{"formula": "Cu1 Mn1 O4 P1", "sg": "No. 63", "xc": "r²SCAN+U", "calculated bandgap energy [eV]": 1.5}
{"formula": "kusachiite (Bi2CuO4)", "xc": "r²SCAN+U+rVV10", "incompressibility [GPa]": 67}
{"formula": "Cu1 Ge1 O3", "sg": "No. 141", "xc": "r²SCAN+U+rVV10", "volume [Å³ per atom]": 11, "observed": "Cu1 Ge1 O3 (Pmma): volume 11.95 Å³/atom (diffraction)"}
{"formula": "O6 Pb2 Po1", "sg": "No. 162", "xc": "r²SCAN", "incompressibility [GPa]": 145}